Task: estimate the r2SCAN+rVV10 result for ordered NaIn$_{0.5}$Al$_{0.5}$Sn$_2$ (Cc).
Answer: compression modulus 41 GPa

Q: What does r2SCAN+rVV10 give for K4Sr28Sn11Bi28 (P-4)?
A: The compression modulus is 29 GPa.

Q: What does DFT (r2SCAN) give for TaPt3 (Pmmn)?
A: The compression modulus is 284 GPa.

In experiments on LaC2 (I4/mmm), the bulk modulus is 76.3 GPa (tetragonal CaC2-type, 300 K, synchrotron powder XRD in diamond anvil cell).
Task: estimate the DFT (r2SCAN) result for tetragonal lanthanum carbide (I4/mmm).
Answer: compression modulus 97 GPa

Task: estimate the DFT (r2SCAN) result for SrCrRhO$_4$ (Pnma).
Answer: compression modulus 187 GPa

Q: What does r2SCAN+rVV10 give for Tl$_2$ReTcS$_4$ (P1)?
A: The compression modulus is 38 GPa.

Q: What does DFT (r2SCAN) give for lanthanum orthotantalate (C2/c)?
A: The compression modulus is 137 GPa.

Q: What does r2SCAN+rVV10 give for ordered Mg$_{0.5}$Cd$_{0.5}$Sb$_2$ (F222)?
A: The compression modulus is 36 GPa.

Q: What does DFT (r2SCAN) give for NiGeO3 (R-3)?
A: The compression modulus is 218 GPa.

Task: estimate the DFT (r2SCAN) result for AgSi$_2$P$_3$ (Cmc2$_1$).
Answer: compression modulus 82 GPa

Task: estimate the DFT (PBEsol) result for ScCoBC (P4/nmm).
Answer: compression modulus 193 GPa

Q: What does DFT (r2SCAN) give for chalcopyrite CdGeP2 (I-42d)?
A: The compression modulus is 74 GPa.

Q: What does DFT (r2SCAN) give for Bi$_2$Se$_2$S (P$\bar{3}$m1)?
A: The compression modulus is 23 GPa.

Task: estimate the DFT (r2SCAN) result for BaSr$_5$O$_6$ (C2/m).
Answer: compression modulus 89 GPa

Task: estimate the r2SCAN+rVV10 result for Na$_2$BiAsS$_4$ (P1).
Answer: compression modulus 24 GPa

Q: What does r2SCAN+rVV10 give for zinc carbodiimide (I$\bar{4}$m2)?
A: The compression modulus is 94 GPa.

Task: estimate the r2SCAN+U result for Mn$_3$TiO$_8$ (Pm).
Answer: compression modulus 141 GPa

Task: estimate the DFT (r2SCAN) result for Ca2ScO3 (Immm).
Answer: compression modulus 138 GPa

Task: estimate the r2SCAN+U result for MnAlF$_6$ (P$\bar{1}$).
Answer: compression modulus 38 GPa

Task: estimate the r2SCAN+rVV10 result for Zn4In2As3I5 (Pmm2).
Answer: compression modulus 32 GPa

Task: estimate the DFT (r2SCAN) result for Ta3C2N (R-3m).
Answer: compression modulus 342 GPa

Task: estimate the r2SCAN+rVV10 result for BaMn2Te5 (P4/nmm).
Answer: compression modulus 24 GPa

Task: estimate the DFT (PBEsol) result for TaAlB4 (P6/mmm).
Answer: compression modulus 230 GPa

Task: estimate the DFT (r2SCAN) result for TlBaMg$_3$V$_3$O$_{12}$ (C2/c).
Answer: compression modulus 93 GPa

Task: estimate the DFT (r2SCAN) result for Ba$_3$CaAlO$_4$(AsO$_4$) (Pc).
Answer: compression modulus 75 GPa

Q: What does DFT (r2SCAN) give for Mo3Fe2GaN (Fd-3m)?
A: The compression modulus is 252 GPa.

Task: estimate the DFT (r2SCAN) result for Mg$_4$Al$_2$Te$_7$ (Cc).
Answer: compression modulus 30 GPa

Q: What does DFT (r2SCAN) give for vanadium(II) selenide (P6$_3$/mmc)?
A: The compression modulus is 84 GPa.

Task: estimate the DFT (r2SCAN) result for AlRhO$_3$ (R3c).
Answer: compression modulus 247 GPa

Q: What does DFT (r2SCAN) give for BaRhGeH (P4/nmm)?
A: The compression modulus is 57 GPa.

Task: estimate the DFT (r2SCAN) result for GaAl3S6 (Pc).
Answer: compression modulus 37 GPa

Q: What does DFT (r2SCAN) give for TiNbRu$_2$ (Pm$\bar{3}$m)?
A: The compression modulus is 240 GPa.